First-principles data

According to PBE+U, NaFeO2 (C2/m) (-1% biaxial strain in the (001) plane) has a magnetic moment of 0.0 μB per atom. Experimentally, unstrained NaFeO2 (R-3m) has a saturation moment per atom of 1.25 μB (in a saturating field, pulsed-field magnetization to 25 T).

At the DFT (r2SCAN) level, MnFe₃ (C2/m, monoclinic) shows a magnetic moment of 0.0 μB per atom.

According to DFT-LDA, CeOTe (P3m1) (-0.8% biaxial strain in the (11-20) plane) has a magnetic moment of 0.0 μB per atom.

According to PW91, NbV₃O₈ (Immm, orthorhombic) has a magnetic moment of 0.3 μB per atom.

According to DFT (PBEsol), YGdO₃ (P3m1, trigonal) (uniaxially strained by +1% along [1-100]) has a magnetic moment of 1.4 μB per atom.

According to DFT (r2SCAN), CoPtNi₂ (Cmmm, orthorhombic) has a magnetic moment of 0.9 μB per atom.

According to PBE+U, NaMnZn₂F₇ (Imma, orthorhombic) has a magnetic moment of 0.0 μB per atom.

At the DFT (PBEsol) level, a two-dimensional (2D) nanosheet of VS₂ (remark: doubtful) shows a magnetic moment of 0.0 μB per atom.

At the DFT (PBEsol) level, Ti3VO8 (C2/m) shows a magnetic moment of 0.1 μB per atom.

At the PBE+U level, NaCoZr₂Cl₁₁ (C2/m, monoclinic) shows a magnetic moment of 0.2 μB per atom.

According to DFT (r2SCAN), La4Fe3O10 (I4/mmm) has a magnetic moment of 0.3 μB per atom.

At the DFT (PBE) level, Ni (Fm-3m, cubic) shows a magnetic moment of 0.7 μB per atom. In the lab, Ni (Fm-3m) shows a saturation moment per atom of 0.604 μB (fcc, 0 K).

At the DFT (PBEsol) level, CoNiTi2O6 (R3) (+2.4% uniaxial strain along [0001]) (remark: not the ground state) shows a magnetic moment of 0.5 μB per atom.

According to AM05, TiBiFe₂O₆ (R3, rhombohedral) (3 GPa) has a magnetic moment of 0.0 μB per atom.

According to DFT-LDA, VMoSe3Te (P3m1) has a magnetic moment of 0.1 μB per atom.

At the PW91 level, Sr2FePtO6 (P4/mmm) shows a magnetic moment of 0.5 μB per atom.

According to DFT (r2SCAN), Ti2MnFe (P4/mmm) (+2.25% biaxial strain in the (001) plane) (remark: doubtful) has a magnetic moment of 0.3 μB per atom.

According to PBE+U, Tl₂CrV₃O₈ (C2/m, monoclinic) has a magnetic moment of 0.6 μB per atom.

According to revPBE, Mn₂ZrTiO₆ (R3, rhombohedral) (+1.5% (0001) biaxial strain, out-of-plane dimension fixed) has a magnetic moment of 0.0 μB per atom.

According to DFT (PBE), a two-dimensional (2D) nanosheet of CuClBr has a magnetic moment of 0.3 μB per atom.

According to DFT-LDA, layered perovskite Rb₂MnF₄ ((001) plane strained biaxially by +0.75%) has a magnetic moment of 0.0 μB per atom.

At the DFT (PBEsol) level, CrWHfN3 (P3m1) (remark: not the ground state) shows a magnetic moment of 0.0 μB per atom.

According to optB88-vdW, NiPO₄ (P3₁21, trigonal) has a magnetic moment of 0.5 μB per atom.

According to DFT (PBEsol), orthorhombic SrRuO₃ ([010]–[001] shear strain: +3%) has a magnetic moment of 0.4 μB per atom. In the lab, unstrained SrRuO3 (orthorhombic perovskite, Pnma) shows a saturation moment per atom of 0.32 μB (single crystal, magnetization).

According to DFT (PBE), NiFe (R-3m, rhombohedral) ((0001) plane strained biaxially by +1.6%) has a magnetic moment of 1.6 μB per atom. In experiments on unstrained Fe0.5Ni0.5 (alloy, Fm-3m), the saturation moment per atom is 1.56 μB (single crystal, 300 K, disordered, volume magnetization).

At the DFT (PBEsol) level, cubic perovskite SrCoO3 (Pm-3m) (+2% biaxial strain in the (111) plane, other dimensions held) shows a magnetic moment of 0.5 μB per atom. Experiment gives SrCoO3 (Pm-3m) a net moment of 0.5 μB/atom (on a bulk sample).

According to PBE+U, CoF₂ (P4₂/mnm, tetragonal) (-3.6% (001) biaxial strain, out-of-plane dimension fixed) has a magnetic moment of 0.0 μB per atom.

At the DFT (PBEsol) level, paraelectric hexagonal ScMnO₃ shows a magnetic moment of 0.7 μB per atom.

At the DFT (PBEsol) level, FePdPtNi (Pmmm, orthorhombic) (at the lattice parameters of FeCoPtNi) shows a magnetic moment of 1.1 μB per atom.

At the DFT (r2SCAN) level, Mn₄GaAlB₄ (C2/m, monoclinic) ((010) plane strained biaxially by +1.5%) shows a magnetic moment of 0.9 μB per atom.

At the MS2 level, NaMnH₃ (Pm-3m, cubic) (+1.5% (111) biaxial strain, out-of-plane dimension fixed) (remark: not the ground state) shows a magnetic moment of 0.0 μB per atom.

At the DFT (r2SCAN) level, Sr₂MnFeO₆ (Fm-3m, cubic) shows a magnetic moment of 0.7 μB per atom.